PW91 predicts that a thin film exposing the (001) face of titanium monocarbide (about 9 Å thick) has a work function of 4.48 eV.
r²SCAN gives As substituting for S (site 2 of 3) in Cd8S7Se [Cmmm] (1 in 14) (remark: doubtful: the moment doesn't fit the electron count, so bands are partly filled on this k-mesh) a net spin moment of the cell of 0.555 μB and a largest spin moment on one atom of 0.139 μB.
PET-OMAD-S+D3(BJ) (machine-learned potential) predicts that neutral antisite Zn on the Cd sublattice in Zn$_3$CdS$_3$Se [Cm] (under +1.6% of biaxial strain in the (001) plane (on the ordered crystal's own axes), 32-atom cell, from the pure elements) has a formation energy of -0.20 eV.
HSE06@PBE gives C incorporated on the N sublattice (site 1 of 2) in beta-silicon nitride [P6$_3$/m] (1 in 16) a calculated widest gap near the Fermi level of 2.495 eV, a calculated gap between filled and empty levels of 1.679 eV, a net spin moment of the cell of 1 μB and a largest spin moment on one atom of 0.227 μB. When undoped Si3N4 (amorphous) is measured, the band gap is 5.0 eV (approximate value).
MACE-MPA-0 (machine-learned potential) predicts that the (11$\bar{2}$0) surface plane of delafossite CuPrO$_2$ (3.7 Å film) has a surface energy of 0.71 J/m2.
r²SCAN gives the (1 1 1) surface plane of Fe$_3$Ge [Pm$\bar{3}$m] (8.4 Å film) (remark: doubtful: it includes the strain energy of another functional's geometry) a surface energy of 1.75 J/m2.
HSE06@PBE gives a thin film exposing the (010) face of hafnium dioxide (about 8 Å thick, with W for the outermost Hf) an ionization potential of 6.09 eV.
GGA-PBE gives a (11-20) slab of K4ZnP2 [R-3m] (14.1-Å-thick slab) a calculated band gap of 0.46 eV.
SevenNet-0 (machine-learned potential) gives titania-II a volume of 10.5 Å³/atom. Measurements on TiO2 (P42/mnm) find a volume of 10.40 Å³/atom (diffraction).
PET-OMat-S (machine-learned potential) predicts that Ti3CN2 [Immm] has a formation energy of -1.51 eV/atom.
GGA-PBE gives AlScBr$_6$ [R$\bar{3}$] a hole mass (harmonic mean over directions) of 0.618 m_e.
AM05 gives AgLi$_3$ [Fm$\bar{3}$m] a volume of 16.3 Å³/atom.